## rhombohedral In4AlAs5 (R3m)
LAK results
calculated smallest direct gap: 0.572 eV

## dyscrasite (Ag3Sb) (Pmm2), +1% uniaxial deformation along [001]
GGA-PBEsol results
calculated band gap: 0.00 eV
experiment: unstrained Ag3Sb (phase not stated): band gap 0 eV (metallic, no gap)

## hexagonal WMoS4 (P-6m2), +2% [11-20] uniaxial strain, lateral dimensions fixed
GFN1-xTB (tight binding) results
remark: doubtful: it relaxed to a cell whose proportions differ from the given one's by over 8%
lowest optical phonon at the zone centre (negative if imaginary): 21.56 cm⁻¹

## orthorhombic MnFe2Pt4Ni5 (Pmm2), +2% biaxial strain in (100), no Poisson relaxation
SevenNet-l3i5 (machine-learned potential) results
energy relative to the unstrained cell: 10.37 meV/atom
mean in-plane stress, positive in tension: 6.421 GPa

## hexagonal CsMgCl3 (P63/mmc), -4.5% biaxial strain in the (0001) plane
revTPSS results
energy relative to the unstrained cell: 14.71 meV/atom
mean in-plane stress, positive in tension: -1.958 GPa

## Mg3FeSi2O8 (Pmc21), +2% biaxial strain in the (001) plane
RPBE results
largest spin moment on one atom: 3.646 μB

## tetragonal barium aluminum tantalate (Ba2AlTaO6) (P4/mmm)
GGA-PBEsol results
remark: doubtful
hole mass (harmonic mean over directions): 1.317 m_e

## CoFe3 (P4/mmm), +1.5% biaxial strain in the (001) plane, other dimensions held
MACE-MPA-0 (machine-learned potential) results
energy relative to the unstrained cell: 7.929 meV/atom
mean in-plane stress, positive in tension: 6.971 GPa

## SrSnBr4 (P4/nmm), at 4 GPa
r2SCAN+rVV10 results
calculated band gap: 2.55 eV

## orthorhombic Ga4AlAs4Sb (Imm2)
GGA-PBEsol results
volume: 24.4 Å³ per atom

## trigonal lithium niobite (LiNbO2) (P3m1)
SevenNet-l3i5 (machine-learned potential) results
volume: 10.6 Å³ per atom
experiment: LiNbO2 (P63/mmc): volume 9.66 Å³/atom (diffraction)

## trigonal Mg3S2Se (P-3m1)
HSE06@PBE results
calculated smallest direct gap: 4.133 eV

## orthorhombic Hf2WN3 (Immm), external pressure of 12 GPa
vdW-DF-cx results
density of states within about 0.2 eV of the Fermi level: 0.319 states/eV per atom

## cubic AlIn (Pm-3m)
GGA-PBEsol results
density of states within about 0.2 eV of the Fermi level: 0.465 states/eV per atom
mean Fermi velocity: 14.08 10⁵ m/s

## HfMo5CN5 (P3m1), -4.5% biaxial strain in the (11-20) plane, other dimensions held
GGA-PBEsol results
calculated band gap: 0.00 eV

## Na3Li2F5 (R-3m), +1.5% uniaxial strain along [0001]
GGA-PBEsol results
mean transverse strain: -0.358 %

## cubic cobalt ferrite (CoFe2O4) (Fd-3m), biaxially strained by -3% in the (001) plane
PBE+U results
net magnetic moment: 1.86 μB per atom
experiment: unstrained CoFe2O4 (spinel, Fd-3m): saturation moment per atom 0.529 μB (0 K)

## orthorhombic Sn5S4Se (Immm), biaxially strained by +1% in the (001) plane
GGA-PBE results
lattice constant a: 4.205 Å
lattice constant b: 5.957 Å
lattice constant c: 20.67 Å
density: 5.137 g/cm³
mean distance to the nearest neighbour: 2.930 Å
shortest distance from Se to its first shell of neighbours: 2.979 Å

## WCrS2Se2 (P3m1), -3% biaxial strain in the (0001) plane
HSE results
calculated smallest direct gap: 1.267 eV

## rhombohedral HfNi3 (R-3m)
PET-OMat-S (machine-learned potential) results
formation energy: -0.53 eV per atom
experiment: HfNi3 (P63/mmc): formation enthalpy -200 kJ/mol

## trigonal InGaN2 (P3m1), biaxially strained by -1.5% in the (11-20) plane
PBE0 results
calculated smallest direct gap: 1.902 eV
experiment: In0.5Ga0.5N (alloy, wurtzite, P63mc): band gap 1.75 eV (film, 295 K, optical absorption)

## hexagonal InSn (P63/mmc)
PBE+D3(BJ) results
bulk modulus: 43 GPa

## trigonal Sn2SSe3 (P-3m1), external pressure of 1 GPa
PBE+D3 results
remark: doubtful: the k-points may have missed a band edge, or a crossing of bands
hole mass (harmonic mean over directions): 0.574 m_e

## rhombohedral divanadium nitride (V2N) (R-3m)
SCAN results
density of states within about 0.2 eV of the Fermi level: 0.720 states/eV per atom
mean Fermi velocity: 3.246 10⁵ m/s